Rh2PdSb (I4/mmm) by PBEsol+SOC => theoretical bandgap 0.0 eV
NiCuTe (F-43m), -2% biaxial strain in the (001) plane by PBEsol (remark: without LO-TO splitting) => highest-frequency Γ mode without LO–TO splitting 234 cm^-1
CdAlPSe (R3m) by r2SCAN => ΔEf -0.7 eV per atom
ordered NaAuSe1.5S0.5 (Amm2) by PBEsol => hole conductivity effective mass (directional harmonic mean) 0.773 m_e
β-MoB, -0.8% biaxial strain in the (001) plane by HSE06 => wavenumber of the lowest-lying optical phonon at the Brillouin zone centre (negative if imaginary) 216.6 cm^-1
ordered InP0.2Sb0.8 (R3m), +3% biaxial strain in the (0001) plane, other dimensions held by PBEsol (remark: without LO-TO splitting) => highest-frequency Γ mode without LO–TO splitting 276 cm^-1
AlN (Fm-3m), at 20 GPa by AM05 => mean atomic volume 8 Å3/atom; vs measured: AlN (P63mc) at ambient pressure: volume 10.43 Å³/atom (diffraction)
NbPS (Immm) by BEEF-vdW => ΔEf -0.8 eV per atom
cubic BaF2 (Fm-3m), -0.8% biaxial strain in the (110) plane by optB88-vdW => energy difference ΔE with respect to the unstrained lattice 0.948 meV per atom, mean in-plane stress (negative in compression) -0.778 GPa
Li2HfCl6 (R-3), -3% uniaxial strain along [11-20] by mBEEF => theoretical bandgap 4.7 eV
ordered ZnSe0.75Te0.25 (P3m1) by PBEsol => mean atomic volume 24 Å3/atom
ordered Y2Si1.5Ge0.5O7 (Pm) by PBEsol (remark: without LO-TO splitting) => highest-frequency Γ mode without LO–TO splitting 1004 cm^-1
Ba2GeS4 (P21/m) by HSE06 => wavenumber of the lowest-lying optical phonon at the Brillouin zone centre (negative if imaginary) 37.81 cm^-1
InCu2PSe4 (I-42m) by HSE06 => theoretical minimum direct band gap 0.808 eV, hole conductivity effective mass (directional harmonic mean) 1.374 m_e
MgCd2CoO4 (R3m) by r2SCAN (remark: not the ground state) => average DOS within approximately ±0.2 eV of the Fermi level 0.170 states/eV per atom, spin polarization P close to the Fermi level -91.42 %, largest atomic spin magnetic moment 2.525 μB
CaGeF6 (R-3) by PBE0 => theoretical minimum direct band gap 9.806 eV